{"formula": "Si₃Ge₂Sn", "sg": "P3m1, #156", "xc": "LDA", "remark": "doubtful: it includes the strain energy of another functional's geometry", "formation enthalpy [eV/atom]": 0.10}
{"formula": "Ba₂InBi", "sg": "Amm2, #38", "case": "(010) face, 8.0 Å film", "xc": "PET-OMat-S (machine-learned potential)", "specific surface energy [J/m2]": 0.45}
{"formula": "Cu₂CoSnS₄ (copper cobalt tin sulfide)", "sg": "I4̄2m, #121", "case": "neutral Co on the Cu site (CoCu), 32-atom cell", "xc": "PBEsol", "average displacement of first-nearest-neighbor atoms away from the defect site [Å]": -0.095, "greatest distance moved by any host atom [Å]": 0.113}
{"formula": "SnGeO4", "sg": "I41/a", "case": "(001) surface, 5.4 Å film", "xc": "PBEsol", "electron affinity (EA) [eV]": 6.39}
{"formula": "GaAlO₃", "sg": "Cm, #8", "experimental value": "GaAlO3 (alloy, R-3c): band gap = 6.45 eV (film, XPS energy-loss onset)", "xc": "PBEsol", "theoretical band gap Eg [eV]": 3.11}
{"formula": "BiSbSTe₂", "sg": "R3m, #160", "case": "2D slab, 2 layers", "xc": "PBE0@PBE", "remark": "doubtful", "ionization potential [eV]": 4.99}
{"formula": "ScS", "case": "(110) film, about 9 Å thick, with Pb for the outermost Sc", "xc": "rVV10", "E_vac − EF [eV]": 3.36}
{"formula": "GeBi2Te4", "sg": "R-3m", "case": "sheet, 1 layer", "xc": "LDA", "energy of cleavage [J/m2]": 0.29}
{"formula": "alpha-quartz germanium dioxide", "case": "(0001) face, 13.4 Å film", "xc": "HSE06@PBE", "ionization potential [eV]": 9.77}
{"formula": "Li₂GaAlO₄", "sg": "C2/m, #12", "xc": "PBEsol", "minimum interatomic distance [Å]": 1.929}
{"formula": "half-Heusler LiMgBi", "case": "neutral Bi vacancy (VBi), 24-atom cell", "xc": "mBJ", "remark": "doubtful", "total magnetization of the cell [Bohr magnetons]": 0.041, "largest atomic spin magnetic moment [Bohr magnetons]": 0.001}
{"formula": "NaFeAs (sodium iron arsenide)", "sg": "P4/nmm, #129", "case": "(100) face, 9.8 Å film", "xc": "PBE", "remark": "doubtful", "mean nearest-neighbor separation [Å]": 2.529, "film thickness (nucleus to nucleus) [Å]": 8.741, "minimum interatomic distance [Å]": 2.285}
{"formula": "GeSiCSn", "sg": "Pmn21", "case": "neutral Sn vacancy, 32-atom cell", "xc": "mBJ", "remark": "doubtful: the moment doesn't fit the electron count, so bands are partly filled on this k-mesh", "theoretical maximum gap around the Fermi energy [eV]": 0.555, "theoretical occupied-unoccupied gap [eV]": 0.000}
{"formula": "CdZnSeTe", "sg": "P3m1, #156", "case": "neutral Cd vacancy (VCd), 36-atom cell, from the pure elements", "xc": "PET-MAD-S 1.6 (machine-learned potential)", "energy of formation [eV]": 2.90}
{"formula": "MgPb", "sg": "Pmma, #51", "xc": "SevenNet-0 (machine-learned potential)", "V/N [Å^3/atom]": 26.6}
{"formula": "ordered Si₃.₅Ge₀.₅C₃", "sg": "Cm, #8", "xc": "WC", "electronic density of states near the Fermi level (within about 0.4 eV) [states/eV per atom]": 0.071}
{"formula": "double perovskite Ba₂LiOsO₆", "case": "substitutional Sr on the Ba site (SrBa), 12.5% Sr", "xc": "PBE", "a [Å]": 8.149, "avg. dopant–NN distance (12 neighbors) [Å]": 2.845, "ΔV_atom/V_atom [%]": -1.199}
{"formula": "LaIrSi₃", "sg": "I4mm, #107", "xc": "PET-OMat-S (machine-learned potential)", "formation enthalpy [eV/atom]": -0.86}
{"formula": "TiNb₂MoN₄", "sg": "P3̄m1, #164", "xc": "vdW-DF-cx", "remark": "doubtful: it includes the strain energy of another functional's geometry", "formation enthalpy [eV/atom]": -1.27}
{"formula": "KNaTe", "sg": "Pnma, #62", "case": "(001) face, 18.8 Å film", "xc": "MS2", "ionization potential [eV]": 3.66}
{"formula": "zinc-blende GaN", "sg": "F-43m", "case": "neutral Ga vacancy, 32-atom cell, N-rich", "xc": "MACE-MPA-0 (machine-learned potential)", "energy of formation [eV]": 5.30}
{"formula": "WReMoS3Se3", "case": "sheet", "xc": "PBEsol", "formation enthalpy [eV/atom]": -0.61}
{"formula": "Fe3Ni2", "sg": "I4/mmm", "case": "(110) surface, 7.1 Å film", "xc": "PBEsol", "electronic density of states near the Fermi level (within about 0.2 eV) [states/eV per atom]": 1.069, "spin polarisation in the vicinity of the Fermi level [%]": -67.33, "largest atomic spin magnetic moment [Bohr magnetons]": 2.951}
{"formula": "HfSn₂SSe₅", "case": "2D slab", "xc": "PBEsol", "a [Å]": 3.757, "cell length b [Å]": 19.55, "mean nearest-neighbor separation [Å]": 2.626, "vertical height h between the lowest and highest atoms [Å]": 3.383, "mean Se–neighbor distance (3 nearest neighbors) [Å]": 2.698}